When SrCd2Sb2 (P-3m1) is calculated with r²SCANh, the mean atomic volume is 30.7 A^3/atom. Measurements on it find a volume of 30.04 Å³/atom (diffraction).
When L12 Rh₃Nb is calculated with revTPSS, the elastic stiffness constant C33 is 448 GPa, the elastic stiffness constant C44 is 207 GPa and the elastic stiffness constant C66 is 207 GPa.
We ran vdW-DF3-opt2 on strontium indate (SrIn₂O₄) (Pnma, No. 62) and found that its formation energy from the elements is -2.17 eV per atom.
We ran MS2 on AlTa₄C₃ MAX phase and found that its shear modulus of a randomly oriented polycrystal is 162 GPa, its Young's modulus of a randomly oriented polycrystal is 400 GPa, its isotropic Poisson's ratio is 0.234, its elastic stiffness constant C11 is 468 GPa, its elastic stiffness constant C12 is 158 GPa and its elastic stiffness constant C13 is 155 GPa. As measured, it has a shear modulus of 132 GPa, a Young's modulus of 324 GPa and a Poisson's ratio of 0.23 (β).
When C15 V₂Ta is calculated with vdW-DF3-opt2, the mean atomic volume is 14.8 A^3/atom. Measurements on V2Ta (Fd-3m) find a volume of 15.29 Å³/atom (diffraction).
When trirutile cobalt antimonate is calculated with r²SCAN+rVV10, the calculated electronic band gap is 0.11 eV. When it is measured, the optical gap is 1.82 eV (powder, UV-visible spectroscopy).
When SmNbO4 (C2/c) is calculated with B3LYP, the ε∞ is 4.05.
When barium magnesium fluoride (BaMgF₄) (Cmc2₁, No. 36) is calculated with PBEsol, the cell length a is 4.091 angstrom, the b is 14.568 angstrom and the c-axis lattice parameter is 5.823 angstrom. Experimentally, it has a = 4.119, b = 14.476, c = 5.813 Å (100 K, diffraction, on the paper's own axes).
We ran PBE+U on 1T-vanadium diselenide (P3̄m1, No. 164) and found that its spin moment per V atom is 1.47 Bohr magnetons.
We ran B3LYP on Sc5Pb3 (P63/mcm) and found that its cell length a is 8.560 angstrom and its c-axis lattice parameter is 6.269 angstrom. Measurements on it find a = 8.467, c = 6.158 Å (diffraction).
We ran PBEsol on hexagonal La2O2S (P-3m1) and found that its mean atomic volume is 19.2 A^3/atom. Experimentally, La2O2S (P-3m1) has a volume of 19.70 Å³/atom (diffraction).
We ran RPBE on barium nickel fluoride (BaNiF₄) (Cmc2₁, No. 36) and found that its cell length a is 4.255 angstrom, its b is 15.241 angstrom and its c-axis lattice parameter is 5.971 angstrom. In the lab, it shows a = 4.14 Å (on the paper's own axes).
We ran r²SCAN on xenotime thulium orthophosphate and found that its mean atomic volume is 11.5 A^3/atom. In the lab, it shows a volume of 11.62 Å³/atom (diffraction).
We ran BLYP on LiBa4Ta3O12 (P63mc) and found that its εs is 63.6. Experimentally, LiBa4Ta3O12 (8H) has a static permittivity of 28 (polycrystal, 298 K).
We ran PBE+D3 on CeRh3 (Pm-3m) and found that its mean atomic volume is 16.1 A^3/atom. As measured, CeRh3 (Pm-3m) has a volume of 16.28 Å³/atom (diffraction).
We ran rVV10 on chalcopyrite lithium gallium telluride (I4̄2d, No. 122) and found that its formation energy from the elements is -0.60 eV per atom.
We ran HSEsol on FeTe₂O₅Br (P2₁/c, No. 14) and found that its mean atomic volume is 16.4 A^3/atom. Experiment gives it a volume of 16.67 Å³/atom (291 K, diffraction).
When aluminium oxychloride (AlOCl) (Pmmn, No. 59) is calculated with SCAN, the formation energy from the elements is -2.67 eV per atom. In experiments on it, the formation enthalpy is -794.8 kJ/mol (powder, 298 K, solution calorimetry).
We ran r²SCAN+rVV10 on CdI2-type titanium dichloride (P3̄m1, No. 164) and found that its spin moment per Ti atom is 1.40 Bohr magnetons.
When RhCeAs (Pnma, No. 62) is calculated with r²SCAN, the elastic stiffness constant C33 is 219 GPa, the elastic stiffness constant C44 is 32.8 GPa and the elastic stiffness constant C66 is 38.5 GPa.
We ran r²SCANh on AlNb₄C₃ MAX phase and found that its mean atomic volume is 12.9 A^3/atom.
When bcc cesium is calculated with r²SCAN0, the mean atomic volume is 124.8 A^3/atom. As measured, it has a volume of 111.66 Å³/atom (78 K, diffraction).
When rock-salt europium(II) sulfide is calculated with r²SCAN, the elastic stiffness constant C33 is 144 GPa, the elastic stiffness constant C44 is 30.1 GPa and the elastic stiffness constant C66 is 30.1 GPa. Measurements on EuS (Fm-3m) find a C44 of 27.3 GPa (NaCl type, single crystal).
When CaZn2 (Imma) is calculated with PBEsol, the elastic stiffness constant C33 is 76.1 GPa, the elastic stiffness constant C44 is 23.9 GPa and the elastic stiffness constant C66 is 17.4 GPa.